DFT results

1. antifluorite Li<sub>2</sub>S, (110) surface, 4.0 Å thin film: HSE06 calculated band gap 4.35 eV
2. beta-Sn<sub>3</sub>N<sub>4</sub> (space group P6<sub>3</sub>/m, hexagonal), (0001) surface, 6.9 Å thin film: LAK calculated band gap 0.58 eV [measured: bulk Sn3N4 (γ, spinel, Fd-3m): band gap = 1.55 eV]
3. hafnium zirconium tin sulfide (HfZrSn<sub>2</sub>S<sub>8</sub>) (space group Pm, monoclinic), sheet, 1 monolayer: HSE06@PBE calculated band gap 2.25 eV
4. PbSO<sub>3</sub> (space group Pnma, orthorhombic): B3LYP calculated band gap 5.52 eV
5. Sc<sub>2</sub>Ge<sub>2</sub>S<sub>5</sub> (space group P-3m1, trigonal), sheet, thickness of 2 layers: HSE06 calculated band gap 1.42 eV
6. h-BN-type MgO, (11-20) surface, 5.2 Å thin film: LAK calculated band gap 3.46 eV [measured: bulk MgO (phase not stated): band gap = 7.8 eV (bulk value, approximate)]
7. KBiS2 (space group R-3m): HSE06 calculated band gap 2.13 eV [measured: band gap = 1.55 eV (powder, diffuse reflectance)]
8. Ta2PdS6 (space group C2/m), sheet, 1 layer: rev-vdW-DF2 calculated band gap 0.00 eV [measured: Ta2PdS6 (C2/m): band gap = 0.82 eV (nanostructure, 3 layers)]
9. 2H-WTe<sub>2</sub> (space group P6<sub>3</sub>/mmc, hexagonal): HSE06@PBE calculated band gap 1.16 eV [measured: WTe2 (Pmn21): band gap = 0.07 eV (nanostructure, 1 layer, micro-focus laser ARPES at 30-40 K)]
10. CuPt-ordered In<sub>2</sub>PAs (space group R3m, rhombohedral), (11-20) surface, 8.5 Å thin film: PW91 calculated band gap 1.05 eV
11. Sb2SeTe2 (space group R3m), sheet, 3 layers: PBE0@PBE calculated band gap 0.65 eV [measured: bulk Sb2SeTe2 (alloy, R-3m): band gap = 0.38 eV (4.2 K, infrared transmission)]
12. cubic KBH<sub>4</sub> (space group F-43m, cubic), (110) surface, 4.7 Å thin film: RPBE+D3 calculated band gap 5.27 eV
13. gadolinium sulfide (GdS) (space group Fm-3m, cubic), (110) surface, 5.9 Å thin film: PBEsol (remark: not the ground state) calculated band gap 0.00 eV
14. zinc-blende SiGe (space group F-43m, cubic): LAK calculated band gap 1.14 eV [measured: Si0.5Ge0.5 (alloy, amorphous): optical gap = 1.43 eV (film, hydrogenated a-Si,Ge:H, about 50 at.% Ge, magnetron sputtered, Tauc plot)]
15. lead selenide (PbSe) (space group Cmcm, orthorhombic): HSE06@PBE calculated band gap 1.17 eV [measured: PbSe (phase not stated): band gap = 0.27 eV (bulk)]
16. magnesium copper tin antimonide (Mg<sub>2</sub>Cu<sub>2</sub>SnSb) (space group Pmn2<sub>1</sub>, orthorhombic): r2SCAN+D3(BJ) calculated band gap 0.00 eV
17. YSiGeTaO<sub>8</sub> (space group I-4m2, tetragonal): HSE06@PBE calculated band gap 5.35 eV
18. orthorhombic GeSe, sheet, 1 monolayer: LDA calculated band gap 1.07 eV [measured: GeSe (Pnma): band gap = 1.26 eV (nanostructure, 4 layers, diffuse reflectance)]
19. TaNbC (space group P3m1), (11-20) surface, 4.7 Å film: LDA calculated band gap 0.00 eV
20. beta-Y2Si2O7 (space group C2/m), (110) surface, 5.4 Å film: HSE06@PBE calculated band gap 5.45 eV
21. MgSnGeO5 (space group Amm2): HSE06@PBE calculated band gap 3.61 eV
22. IrPtGeSi (space group Pmn2<sub>1</sub>, orthorhombic): optB86b-vdW calculated band gap 0.00 eV
23. chromium fluoride (CrF<sub>2</sub>) (space group P2<sub>1</sub>/c, monoclinic), (010) surface, 9.3 Å thin film: HSE06 calculated band gap 1.58 eV
24. MoSTe (space group R3m, rhombohedral): HSE06 calculated band gap 0.78 eV
25. CaCu5-type LaNi<sub>5</sub> (space group P6/mmm, hexagonal): r2SCAN calculated band gap 0.00 eV [measured: band gap = 0 eV (a metal, no gap)]
26. Ga<sub>2</sub>SeS (space group P-3m1, trigonal), sheet, 1 monolayer: PBEsol+D3(BJ) calculated band gap 2.20 eV
27. W3Re (space group R-3m), (0001) surface, 5.4 Å film: revPBE calculated band gap 0.00 eV [measured: bulk W3Re (A15, Pm-3n): band gap = 0 eV (a metal, no gap)]
28. Ca<sub>2</sub>PI (space group R-3m, rhombohedral), (11-20) surface, 17.2 Å thin film: PBE0@PBE calculated band gap 3.01 eV
29. Li<sub>2</sub>MgC<sub>2</sub>O<sub>6</sub> (space group P-1, triclinic): HSE06@PBE calculated band gap 6.62 eV
30. BaMg<sub>2</sub>Tl intermetallic (space group Fm-3m, cubic), (110) surface, 8.1 Å thin film: PBEsol calculated band gap 0.00 eV
31. H<sub>2</sub>CdO<sub>2</sub> (space group P-3m1, trigonal): rev-vdW-DF2 calculated band gap 1.61 eV [measured: H2CdO2 (P-3m1): band gap = 4.45 eV (nanostructure, 40 nm, optical absorption)]
32. hafnium tungsten oxide (HfWO<sub>4</sub>) (space group Cmmm, orthorhombic), (010) surface, 3.5 Å thin film: PBE calculated band gap 0.00 eV